First-principles data

Y3SeS2F3 (R32); r2SCAN; volume per atom 17.3 Å³ per atom
Ti2Rh (I4/mmm); optB88-vdW; volume per atom 15.3 Å³ per atom
Pb3SnS4 (C2/m, no. 12); SevenNet-l3i5 (machine-learned potential); volume per atom 26.6 Å³ per atom
Pt3TeS4Se (R3, no. 146); r2SCAN+D3(BJ); volume per atom 20.0 Å³ per atom
ScZnNiIn (F-43m, no. 216); PBEsol; volume per atom 15.9 Å³ per atom
Ba2NbO4 (I4/mmm); PBEsol; volume per atom 15.7 Å³ per atom
K3TaSe3S (Cm, no. 8); HSEsol; volume per atom 31.8 Å³ per atom
graphite (C) (P63/mmc); GFN1-xTB (tight binding); volume per atom 8.5 Å³ per atom; vs experiment: volume 8.82 Å³/atom (diffraction)
Ba3Zr2PbO9 (P-3m1, no. 164), -1.5% (0001) biaxial strain; MACE-MPA-0 (machine-learned potential); volume per atom 15.5 Å³ per atom
Ti6AlIn2N3 (C2/m); SG4; volume per atom 13.7 Å³ per atom
ScZnAlO4 (R3m, no. 160); PET-OMAD-S (machine-learned potential); volume per atom 10.8 Å³ per atom
WRuIrRh (Pmmm, no. 47); SevenNet-0 (machine-learned potential); volume per atom 14.6 Å³ per atom
B5N4Sb (I-4m2, no. 119); PBEsol; volume per atom 8.2 Å³ per atom
infinite-layer SrCuO2; PBEsol; volume per atom 13.0 Å³ per atom
lead dioxide (I4/m, no. 87); HSE06; volume per atom 17.4 Å³ per atom; vs experiment: PbO2 (P42/mnm): volume 13.88 Å³/atom (diffraction)
ScW (P4/nmm); LDA; volume per atom 18.5 Å³ per atom
ordered Sn0.375Si0.625 (R3m, no. 160), under 4 GPa; rev-vdW-DF2; volume per atom 24.6 Å³ per atom
Zn6SeTe5 (P-4m2, no. 115); r2SCAN; volume per atom 27.5 Å³ per atom
CrPt2 (Immm, no. 71); r2SCAN (remark: not the ground state; doubtful); volume per atom 13.9 Å³ per atom
strontium peroxide (Immm, no. 71); r2SCAN; volume per atom 15.2 Å³ per atom; vs experiment: SrO2 (I4/mmm): volume 13.76 Å³/atom (diffraction)
WRu2Zn (Fm-3m, no. 225), under 10 GPa; r2SCAN; volume per atom 13.6 Å³ per atom
Al4N3Sb (P3m1, no. 156), under 3 GPa; PET-OMAD-S (machine-learned potential); volume per atom 13.5 Å³ per atom
Ta3MoGe2C2 (P3m1, no. 156); r2SCAN+SOC; volume per atom 13.9 Å³ per atom
VB4 (Immm, no. 71); PET-OMat-S (machine-learned potential); volume per atom 7.9 Å³ per atom
Sr2AgO4 (I4/mmm); PBEsol; volume per atom 14.2 Å³ per atom
Li2SrTe2 (P-3m1, no. 164); PBEsol; volume per atom 28.0 Å³ per atom
InAl5AsSb5 (P3m1, no. 156); MS1; volume per atom 29.6 Å³ per atom
Pb4CdTe5 (I4/m, no. 87); HSE06; volume per atom 33.3 Å³ per atom
BaZnAsF (P4/nmm); PBEsol; volume per atom 20.7 Å³ per atom
Sr2Ru4Si2AsP (Amm2), -2% uniaxial strain along [010]; MACE-MPA-0 (machine-learned potential); volume per atom 18.5 Å³ per atom
CsKPb2O3 (C2, no. 5); PBEsol; volume per atom 24.1 Å³ per atom
Y2Pt2Au (Immm, no. 71); optB88-vdW; volume per atom 21.5 Å³ per atom